Simulation summary

Mg3N2 (P63/mmc), O substituting for N (6-fold site), 1 in 28
functional: DFT-PBEsol
computed widest DOS gap near the Fermi level EF: 1.118 eV
computed HOMO-LUMO energy gap ΔEHL: 0.000 eV
measured: undoped Mg3N2 (Ia-3): band gap = 2.8 eV

rhombohedral sodium lanthanum iron oxide (NaLa2FeO6) (R-3, rhombohedral)
functional: DFT-HSE06
computed widest DOS gap near the Fermi level EF: 2.730 eV
computed HOMO-LUMO energy gap ΔEHL: 2.730 eV
largest on-site spin moment: 2.769 μ_B

rhombohedral yttrium scandium indium nitride (Y2Sc5InN8) (R3m, rhombohedral), P_N center (site 3 of 8), 1-in-24 replacement
functional: DD-RSH-CAM
computed widest DOS gap near the Fermi level EF: 0.849 eV
computed HOMO-LUMO energy gap ΔEHL: 0.849 eV

orthorhombic hafnium titanium oxide (HfTi3O8) (Immm, orthorhombic), N_O center (site 2 of 3), 1-in-32 replacement
functional: CAM-B3LYP
computed widest DOS gap near the Fermi level EF: 6.101 eV
computed HOMO-LUMO energy gap ΔEHL: 6.101 eV
total spin magnetic moment of the cell: 1 μ_B
largest on-site spin moment: 0.729 μ_B

HgZn5Te6 (R3), Br substituting for Te (site 2 of 4), 1 in 12
functional: EV93
computed widest DOS gap near the Fermi level EF: 1.266 eV
computed HOMO-LUMO energy gap ΔEHL: 0.000 eV

rhombohedral francium thallium chloride (FrTlCl3) (R-3, rhombohedral), Rb_Fr center, 1-in-6 replacement
functional: DFT-PBEsol
computed widest DOS gap near the Fermi level EF: 1.203 eV
computed HOMO-LUMO energy gap ΔEHL: 0.967 eV

Rb2CdSe2O6 (R-3m)
functional: DFT-HSE06
computed widest DOS gap near the Fermi level EF: 5.300 eV
computed HOMO-LUMO energy gap ΔEHL: 5.300 eV
measured: band gap = 4.75 eV (powder, UV-vis diffuse reflectance)

chalcopyrite MgSiAs2, Cl_As center, 5% Cl doping
functional: TM
computed widest DOS gap near the Fermi level EF: 1.014 eV
computed HOMO-LUMO energy gap ΔEHL: 1.014 eV
measured: undoped MgSiAs2 (I-42d): band gap = 1.83 eV

rhombohedral AlBNP (R3m, rhombohedral)
functional: HSE06+D3(BJ)
computed widest DOS gap near the Fermi level EF: 1.556 eV
computed HOMO-LUMO energy gap ΔEHL: 1.556 eV

trigonal Mg3Cd3Se2Te4 (P3m1, trigonal), In_Cd center (site 1 of 3), 1-in-9 replacement
functional: WC
computed widest DOS gap near the Fermi level EF: 0.585 eV
computed HOMO-LUMO energy gap ΔEHL: 0.000 eV

alpha-PbO2-type CaCl2
functional: r²SCANh
computed widest DOS gap near the Fermi level EF: 7.051 eV
computed HOMO-LUMO energy gap ΔEHL: 7.051 eV
measured: CaCl2 (Pnnm): band gap = 10.5 eV (single crystal, XPS and quantum yield)

monoclinic rubidium beryllium chloride (RbBeCl3) (C2/m, monoclinic), H_i^{×} center, supercell of 30 atoms
functional: v2-sregTM
computed widest DOS gap near the Fermi level EF: 2.897 eV
computed HOMO-LUMO energy gap ΔEHL: 2.897 eV

aluminate sodalite Cd4Al6O12Te, Hg_Al center, 1-in-12 replacement
functional: DFT-HSE06
computed widest DOS gap near the Fermi level EF: 2.006 eV
computed HOMO-LUMO energy gap ΔEHL: 1.384 eV
total spin magnetic moment of the cell: 1 μ_B
largest on-site spin moment: 0.234 μ_B

Mg3Cd3Se4Te2 (P3m1), P substituting for Se (site 1 of 4), 1 in 16
functional: DFT-HSE06
remark: doubtful: a missing or small moment may come from starting with too little spin, or none
computed widest DOS gap near the Fermi level EF: 1.549 eV
total spin magnetic moment of the cell: 0.000 μ_B
largest on-site spin moment: 0.000 μ_B

monoclinic indium gallium aluminum phosphide (InGaAlP3) (P21, monoclinic), V_Ga^{×} center, supercell of 24 atoms
functional: DFT-HSE06
computed widest DOS gap near the Fermi level EF: 1.738 eV
computed HOMO-LUMO energy gap ΔEHL: 0.000 eV

2H delafossite CuAlO2, Li_Cu center, 1-in-8 replacement
functional: mTASK
computed widest DOS gap near the Fermi level EF: 2.748 eV
computed HOMO-LUMO energy gap ΔEHL: 2.748 eV

orthorhombic barium tantalum oxide (Ba2Ta2O7) (Cmcm, orthorhombic), Sr_Ba center (12-fold site), 1-in-8 replacement
functional: HISS
computed widest DOS gap near the Fermi level EF: 5.069 eV
computed HOMO-LUMO energy gap ΔEHL: 5.069 eV

zircon-type LuVO4, Li_V center, 1-in-6 replacement
functional: DFT-HSE06
remark: doubtful
computed widest DOS gap near the Fermi level EF: 2.518 eV
measured: undoped LuVO4 (I41/amd): band gap = 3.79 eV (normal-incidence reflectance maximum)

monoclinic rubidium cadmium zinc sulfide (Rb2CdZn2S4) (C2/m, monoclinic), Cd_Zn^{×} center, supercell of 36 atoms
functional: DFT-PBEsol
computed widest DOS gap near the Fermi level EF: 1.856 eV
computed HOMO-LUMO energy gap ΔEHL: 1.856 eV

MgZn6O7 (R3m), neutral Mg-on-Zn antisite (site 5 of 6), 42-atom cell
functional: DFT-r2SCAN
computed widest DOS gap near the Fermi level EF: 1.431 eV
computed HOMO-LUMO energy gap ΔEHL: 1.431 eV

orthorhombic InAsO4 (Cmcm, orthorhombic), V_O^{×} center (3-fold site), supercell of 36 atoms
functional: DFT-HSE06
computed widest DOS gap near the Fermi level EF: 2.941 eV
computed HOMO-LUMO energy gap ΔEHL: 2.941 eV

monoclinic Ga8Te3Se4S (Pm, monoclinic), V_Te^{×} center (site 3 of 3), supercell of 32 atoms
functional: DD-r²SCANH
computed widest DOS gap near the Fermi level EF: 1.049 eV
computed HOMO-LUMO energy gap ΔEHL: 1.049 eV

monoclinic Ga3Al3P2As4 (Pm, monoclinic)
functional: BEEF-vdW
computed widest DOS gap near the Fermi level EF: 1.462 eV
computed HOMO-LUMO energy gap ΔEHL: 1.462 eV

CaAl2O4 (P21/m), Nb substituting for Al (site 2 of 2), 1 in 8
functional: DFT-HSE06
computed widest DOS gap near the Fermi level EF: 3.739 eV
computed HOMO-LUMO energy gap ΔEHL: 2.068 eV
total spin magnetic moment of the cell: 2 μ_B

InAl3P3As (Pmm2)
functional: HISS
computed widest DOS gap near the Fermi level EF: 2.342 eV
computed HOMO-LUMO energy gap ΔEHL: 2.342 eV

monoclinic cadmium mercury telluride (CdHgTe2) (Pm, monoclinic), V_Hg^{×} center (site 2 of 3), supercell of 24 atoms
functional: DFT-HSE06
computed widest DOS gap near the Fermi level EF: 0.867 eV
computed HOMO-LUMO energy gap ΔEHL: 0.000 eV

hexagonal barium nickel oxide (BaNiO3) (P63mc, hexagonal), Zr_Ba center, 1-in-6 replacement
functional: DFT-HSE06
computed widest DOS gap near the Fermi level EF: 2.135 eV
computed HOMO-LUMO energy gap ΔEHL: 0.281 eV
total spin magnetic moment of the cell: 2 μ_B
largest on-site spin moment: 0.793 μ_B

triclinic ZrSn3SSe7 (P1, triclinic)
functional: HSE06+D3(BJ)
computed widest DOS gap near the Fermi level EF: 0.435 eV
computed HOMO-LUMO energy gap ΔEHL: 0.435 eV

monoclinic magnesium zinc tin oxide (MgZnSnO4) (Cm, monoclinic), S_O center (site 5 of 6), 1-in-16 replacement
functional: DFT-HSE06
remark: doubtful
computed widest DOS gap near the Fermi level EF: 1.287 eV

H2MnSeO5 (C2/c), neutral Mn-on-Se antisite, 36-atom cell
functional: DFT-HSE06
remark: not the ground state
computed widest DOS gap near the Fermi level EF: 1.653 eV
computed HOMO-LUMO energy gap ΔEHL: 0.609 eV
total spin magnetic moment of the cell: 21 μ_B
largest on-site spin moment: 4.563 μ_B

Na2SrSnCl6 (R3), neutral Na vacancy (site 1 of 2), 30-atom cell
functional: r²SCAN+rVV10
computed widest DOS gap near the Fermi level EF: 2.901 eV
computed HOMO-LUMO energy gap ΔEHL: 0.503 eV

monoclinic InNbO4, La_Nb center, 1-in-4 replacement
functional: DFT-r2SCAN
computed widest DOS gap near the Fermi level EF: 3.224 eV
computed HOMO-LUMO energy gap ΔEHL: 0.000 eV